DFT results

Compound, Space group, System, Theory, Remark, Result, experiment
T′-La2PdO4, -, -, DFT (PBEsol), -, lattice constant a 4.042 Å; lattice constant c 12.45 Å; density 7.321 g/cm³; mean distance to the nearest neighbour 2.221 Å, "a = 4.055, c = 12.62 Å (diffraction), density = 7.177 g/cm³ (powder, X-ray)"
WSeTe, P-3m1, "+2% biaxial strain in (0001), no Poisson relaxation", rev-vdW-DF2, without LO-TO splitting, highest zone-center phonon frequency 269 cm⁻¹, -